Simulation summary

Within PBEsol, calcium titanium tin oxide (Ca2TiSnO6) [Pmm2] is found to have a volume of 12.5 Å³ per atom.
Within optB88-vdW, ReSSe [P6_3mc] is found to have a volume of 19.3 Å³ per atom.
CuAu-ordered InGaP2 was studied in LDA, where its volume equals 22.0 Å³ per atom.
Within SevenNet-l3i5+D3(BJ) (machine-learned potential), WMoS3Se [P3m1] (-0.5% biaxial strain in the (0001) plane) is found to have a volume of 17.8 Å³ per atom.
Within PBEsol, NiAuAg6In4 [Cm] is found to have a volume of 17.7 Å³ per atom.
Ni3Al4 [C2/m] (+1% uniaxial strain along [010]) was studied in MEAM (force field) (remark: doubtful: it relaxed to a cell whose proportions differ from the given one's by over 8%), where its volume equals 14.0 Å³ per atom.
Within PBE, barium zirconium titanium oxide (Ba3ZrTi2O9) [Pmm2] is found to have a volume of 14.0 Å³ per atom.
niobium oxide (NbO2) [C2/m] was studied in PBEsol, where its volume equals 13.3 Å³ per atom. Measurements on NbO2 (I41/a) find a volume of 11.69 Å³/atom (diffraction).
Within SevenNet-l3i5 (machine-learned potential), Ge3Si11 [R3m] (-0.5% uniaxial strain along [0001]) is found to have a volume of 21.0 Å³ per atom.
Within LDA, cadmium manganese selenide (CdMnSe2) [Pm] (+2% biaxial strain in the (100) plane) is found to have a volume of 25.6 Å³ per atom.
In3BP4 [P-43m] was studied in r2SCAN, where its volume equals 21.5 Å³ per atom.
thulium cobalt silicide (Tm2Co3Si5) [Ibam] was studied in PBE, where its volume equals 14.6 Å³ per atom.